Simulation summary

- In2PAs (P1): PBE volume per atom 28 Å^3/atom
- fluorite-type CoSi2 (No. 225): PET-OMat-S (machine-learned potential) volume per atom 13 Å^3/atom [experiment: volume 12.87 Å³/atom (diffraction)]
- monoclinic ordered MgGe0.5Si0.5N2 (No. 4), aluminum dopant on a silicon site, 1/4 substitution: HSE06 calculated maximum gap around the Fermi energy 4.209 eV, calculated E_gap (HOMO-LUMO) 0.000 eV, net μ_spin per cell 0.998 μ_B, largest local spin magnetic moment μ_spin 0.275 μ_B
- orthorhombic ordered Sn0.25Ge0.25Si0.5O2 (No. 65): HSE06 calculated maximum gap around the Fermi energy 4.082 eV, calculated E_gap (HOMO-LUMO) 4.082 eV
- trigonal ZrTi2N3 (zirconium titanium nitride) (No. 164), neutral zirconium vacancy, 24-atom host supercell: LDA density of states within about 0.4 eV of the Fermi energy 0.366 states/eV per atom
- ZrSiO4 (I41/amd), (110) surface, 4.7 Å film: PET-OMAD-S (machine-learned potential) specific surface energy 1.3 J/m2
- SrPtAs (P63/mmc): LDA density of states within about 0.4 eV of the Fermi energy 0.546 states/eV per atom
- wurtzite GaN (P63mc), O substituting for N, under +2% of biaxial strain in the (0001) plane, 4.17% O: PBEsol unit-cell parameter a 3.245 Å, cell parameter along the c axis 5.161 Å, average of the 4 shortest interatomic distances from the doping site 2.047 Å, relative change in volume per atom 0.481 %
- hexagonal InS (indium sulfide) (No. 194): PBE+D3(BJ) formation energy per atom -0.6 eV/atom [experiment: InS (Pnnm): formation enthalpy -140 kJ/mol (298 K, thermochemical tables)]
- matlockite-type BaHCl, (100) surface plane, 4.3-Å-thick slab: MACE-MPA-0 (machine-learned potential) specific surface energy 0.4 J/m2
- orthorhombic ordered MnGa0.5Al0.5 (No. 47), (110) surface plane, 13.0-Å-thick slab: r2SCAN electron work function 4.7 eV
- monoclinic Ti2CSi (No. 11), (100) surface plane, 14.0-Å-thick slab: PET-OMAD-S (machine-learned potential) specific surface energy 1.5 J/m2
- trigonal InGaAlAs3 (indium gallium aluminum arsenide) (No. 156), (11-20) surface plane, 10.3-Å-thick slab: HSEsol electron affinity χ 4.2 eV
- TaWMo intermetallic, thin film exposing the (100) face, ~8 Å thick, indexed on the ordered crystal's axes, outermost Mo replaced by Nb: PBEsol density of states within about 0.2 eV of the Fermi energy 1.100 states/eV per atom
- monoclinic Pd2Au3Sb2Si3 (No. 10): RPBE formation energy per atom 0.0 eV/atom
- ordered Ga0.2Al0.8, thin film exposing the (001) face, thickness ≈ 12 Å, indexed as {311} in the underlying cubic cell, Tl substituted for the outermost Al: PBEsol calculated E_gap 0.0 eV
- β-Si3N4, (0001) surface plane, 5.8-Å-thick slab: PW91 calculated E_gap 2.4 eV [experiment: bulk Si3N4 (amorphous): band gap 5.0 eV (approximate value)]
- θ-Al2Cu: PBE density of states within about 0.2 eV of the Fermi energy 0.347 states/eV per atom
- Ge3Si (P-1), neutral Si-on-Ge antisite (next to 2 Ge and 2 Si), 32-atom cell: GLLB-SC calculated maximum gap around the Fermi energy 0.678 eV, calculated E_gap (HOMO-LUMO) 0.678 eV
- C54 TiSi2 (No. 70), (001) surface plane, 8.6-Å-thick slab: WC electron work function 3.7 eV [experiment: TiSi2 (Fddd): work function 3.95 eV]
- ZrTiO4 (I-4m2), (100) surface, 7.8 Å film: r2SCAN calculated E_gap 3.4 eV [experiment: bulk ZrTiO4 (alloy, Pbcn): band gap 3.65 eV (diffuse reflectance at room temperature)]
- hexagonal ordered NiS0.5Se0.5 (No. 187), (11-20) surface plane, 5.4-Å-thick slab: PBE density of states within about 0.2 eV of the Fermi energy 0.787 states/eV per atom
- orthorhombic ordered Hf0.5Ti0.5GeSi (No. 22), (110) surface plane, 4.4-Å-thick slab: r²SCAN+SOC density of states within about 0.2 eV of the Fermi energy 0.497 states/eV per atom
- orthorhombic HInO2 (No. 31), neutral indium vacancy, 32-atom host supercell: PBEsol calculated maximum gap around the Fermi energy 1.741 eV, calculated E_gap (HOMO-LUMO) 0.022 eV [experiment: HInO2 (Pmn21): optical gap 3.7 eV (at an unstated temperature, by diffuse reflectance, on a powder)]